Simulation summary

Q: What does r2SCAN+rVV10 give for MgInN [P4/nmm, #129]?
A: The fraction of incident solar radiation absorbed by a flat surface is 44 %, the plasmonic FOM (−Re ε/Im ε) at 633 nm is 0.13 and the reflectivity at 633 nm is 57 %.

Q: What does r²SCAN give for KCaBiF6 [P-6, #174]?
A: The ΔH_f is -3.26 eV atom⁻¹.

Task: estimate the r2SCAN+D4 result for kermesite (Sb2OS2).
Answer: magnetization M 0.00 Bohr magnetons per atom

Task: estimate the PBEsol result for KBaSb2O6 [Fm-3m, #225].
Answer: ρ_ph(300 K) along the most conductive axis 45.47 micro-ohm cm, ratio of the resistivity along the least conductive direction to that along the most conductive 1.00, resistivity due to phonon scattering at 77 K, calculated with Ziman's formula 1.52 micro-ohm cm, temperature coefficient of the phonon-limited resistivity at 300 K 0.49 % per K, Drude transport lifetime τ_tr at T = 300 K 6.8 fs and PBEsol plasma energy 3.99 eV

Q: What does r2SCAN, from the optical spectrum give for AgO [Fm-3m, #225] (wavelength: 633, thickness: 10)?
A: The plasma frequency of the conduction electrons is 6.78 eV.

Q: What does r2SCAN, from the optical spectrum give for YNbP [Pnma, #62]?
A: The plasma frequency of the conduction electrons is 2.70 eV.

Task: estimate the r²SCAN result for ordered Ga0.5Al0.5 [P-3m1, #164].
Answer: V/N 16.9 Å^3/atom

Q: What does r2SCAN+rVV10 give for Li2TiBr6 [P-31m, #162] (gap: HSE06, wavelength: 589, thickness: 500)?
A: The calculated Kane parameter E_p for the transition across the lowest direct bandgap is 0.35 eV.

Task: estimate the r2SCAN, from the Fermi surface result for B20 RhSi [P213].
Answer: mean free-carrier plasma frequency ω_pl 1.44 eV
When it is measured, the plasma energy is 1.39 eV (Drude fit to the optical conductivity from reflectivity).

Task: estimate the r²SCAN result for NaIn2Bi [Fm-3m, #225].
Answer: ΔH_f -0.12 eV atom⁻¹

Task: estimate the r2SCAN+rVV10 result for Cd2Cl5(CN) [Cm].
Answer: V/N 27.8 Å^3/atom

Task: estimate the r²SCAN result for ordered Mg0.25Zn0.75O [P3m1, #156].
Answer: m_e* 0.26 mₑ

Task: estimate the PBEsol result for BaMg4Cd4 [I4/mmm, #139].
Answer: density ρ 5.10 g/cm³ and total DOS at the Fermi energy 0.46 per eV per atom

Q: What does r2SCAN+U give for ordered Na1.5Li1.5CrF6 [Ia-3d, #230] (remark: the magnetic order is undecided)?
A: The site magnetic moment (max.) is 2.42 μB and the net magnetization is 0.30 T.

Q: What does vdW-DF-cx give for TlIn2Cl3 [Cmcm]?
A: The magnetization M is 0.00 Bohr magnetons per atom.

Q: What does PBE give for LuTeCl [P21/m, #11]?
A: The electronic dielectric constant is 4.42, the lowest optical phonon frequency ω_opt(Γ) is 39 cm⁻¹ and the highest phonon frequency at Γ with the non-analytical term correction is 220 cm⁻¹.

Q: What does r²SCAN give for YTh3C3O [Pm-3m, #221]?
A: The V/N is 18.0 Å^3/atom.

Task: estimate the HSE06 result for Mg2ZnBN3 [P63/mmc, #194].
Answer: calculated minimum direct band gap 2.10 eV

Q: What does HSE06 give for K2Ti(BO3)2 [R-3m, #166]?
A: The calculated E_gap is 3.67 eV.

Q: What does HSE06 give for Cs2O [Fm-3m, #225]?
A: The calculated E_gap is 2.82 eV.
In experiments on Cs2O (R-3m), the band gap is 2.0 eV.

Task: estimate the r²SCAN result for Ti2Os [I4/mmm].
Answer: V/N 15.3 Å^3/atom

Q: What does r²SCAN give for BaGaSbO [Pmn21] (no spin)?
A: The density ρ is 5.49 g/cm³ and the E_coh is 4.22 eV atom⁻¹.

Task: estimate the r²SCAN result for Na2SiN2 [Pbcn, #60] (remark: without LO-TO splitting).
Answer: highest-frequency Γ mode without LO–TO splitting 891 cm⁻¹

Task: estimate the phonons alone in PBEsol, at 300 K result for TiWMoC3 [R3m].
Answer: electron mean free path at 300 K 19.1 nm